DFT results

[TPSS] orthorhombic Ti3Pd3GeSi2 (#44): energy of formation = -0.59 eV/atom
[GGA-PBEsol] trigonal Ti3RuPt2Si3 (#156): volume = 16.7 Å³/atom
[PET-OMat-S (machine-learned potential)] orthorhombic Co3Fe2Ni2 (#44), at 15 gigapascals: volume = 9.8 Å³/atom
[r2SCAN meta-GGA] tetragonal BeMnTe2 (#122), in the BeZnTe2 lattice: largest spin moment on one atom = 4.374 μB
[r2SCAN meta-GGA] γ-Ti3O5 (C2/c): energy of formation = -3.26 eV/atom; vs experimental value: Ti3O5 (C2/m): formation enthalpy -2459.4 kJ/mol (298 K)
[PET-OMAD-S (machine-learned potential)] monoclinic MoW5Ir4Ni2 (#8): volume = 14.3 Å³/atom
[HSE06+D3(BJ)] α-oxygen (O), -1.5% (100) biaxial strain: hole mass (harmonic mean over directions) = 4.619 m_e, largest spin moment on one atom = 0.834 μB
[PET-OMat-S (machine-learned potential)] BiTlF6 (Fm-3m), -1.2% uniaxial strain along [001]: volume = 22.0 Å³/atom
[SevenNet-l3i5 (machine-learned potential)] trigonal Sr6IrO (#162): elastic constant C44 = 6.34 GPa, Poisson's ratio (Hill average) = 0.363, longitudinal speed of sound in a polycrystal = 3.117 km/s, transverse speed of sound in a polycrystal = 1.446 km/s, elastic Debye temperature = 142.4 K
[GGA-PBEsol] hexagonal PdS (#194), +2% (0001) biaxial strain, out-of-plane dimension fixed (remark: without LO-TO splitting): top optical phonon = 200 cm-1; vs experimental value: unstrained PdS (tetragonal PdS, P42/m): highest zone-centre phonon 400.1 cm⁻¹ (ceramic, 10 K, Raman scattering)
[GGA-PBEsol] orthorhombic ScIn3AlN5 (#44): volume = 14.1 Å³/atom
[SCAN] γ-MoC (#187): density of states within about 0.2 eV of the Fermi level = 0.196 states/eV per atom, mean Fermi velocity = 5.829 10⁵ m/s
[r2SCAN meta-GGA] TaMo2N3 (R32): bulk modulus = 363 GPa
[r2SCAN meta-GGA] Cd3Lu4Ga (P4/mmm): density of states within about 0.2 eV of the Fermi level = 0.582 states/eV per atom
[r²SCAN+D3(BJ)] orthorhombic GaAlSe3 (#36): hole mass (harmonic mean over directions) = 0.695 m_e
[r2SCAN meta-GGA] brookite (TiO2), -1.5% (001) biaxial strain: volume = 10.6 Å³/atom; vs experimental value: unstrained TiO2 (Pbca): volume 10.72 Å³/atom (diffraction)
[r2SCAN meta-GGA] monoclinic LiCuGa2Se2S2 (#5): energy of formation = -0.88 eV/atom
[OFR2] tetragonal Co2PtTiSi2 (#115), in the Co2PtNiSi2 lattice: density of states within about 0.2 eV of the Fermi level = 0.865 states/eV per atom
[GGA-PBEsol] tetragonal InGa2Al2P5 (#119) (remark: doubtful): mean electronic relative permittivity = 9.821, long-wavelength refractive index (mean over directions) = 3.134
[GFN1-xTB (tight binding)] rhombohedral In2B2Al3As7 (#160): volume = 20.3 Å³/atom
[r²SCAN+D3(BJ)] Sn3S4Te2 (P3m1), +2% biaxial strain in the (0001) plane: strain normal to the (0001) plane = -2.282 %
[MACE-MPA-0 (machine-learned potential)] trigonal BaSrCo4O8 (#147), -3% strain applied along the [0001] axis: energy relative to the unstrained cell = 4.285 meV/atom, uniaxial stress, positive in tension = -3.034 GPa
[PBEsol+SOC] tetragonal WFe2Ni5 (#139): density of states within about 0.2 eV of the Fermi level = 0.927 states/eV per atom, largest spin moment on one atom = 2.140 μB, largest orbital moment on one atom, in size = 0.074 μB
[r²SCAN+rVV10] monoclinic Be2Si2P3As (#6), P1 ordered phase, 50% dissimilar pairs (remark: doubtful: the gap is so narrow that the bands may be inverted): mean electron mass = 0.26 m_e
[HISS] tetragonal GdRu2Si2 (#139): density of states within about 0.2 eV of the Fermi level = 0.348 states/eV per atom, spin polarisation near the Fermi level = -12.02 %, largest spin moment on one atom = 7.103 μB; vs experimental value: ordered moment 6.98 μB (tetragonal ThCr2Si2-type, for Gd, 5 K, neutron powder diffraction)
[optB88-vdW] monoclinic C6H12N2S4Sn (#15): mean electron mass = 2.28 m_e
[PBEsol+SOC] tetragonal Ag2CoSnS4 (#121): calculated band gap = 0.00 eV
[r2SCAN meta-GGA] orthorhombic Ca8Zn6CdGa (#65): energy of formation = -0.28 eV/atom
[MACE-MPA-0 (machine-learned potential)] monoclinic Ru3Co4Ni (#6): lowest optical phonon at the zone centre (negative if imaginary) = 94.68 cm⁻¹
[HSE06+D3] trigonal AlInSi2Te6 (#149): calculated band gap = 1.19 eV
[GW (G0W0 from HSE06)] rhombohedral Rb2CaSe2O8 (#166), in the Rb2PbSe2O8 lattice: calculated band gap = 7.56 eV
[GGA-PBEsol] hexagonal ErPt2Zn3 (#191): volume = 16.8 Å³/atom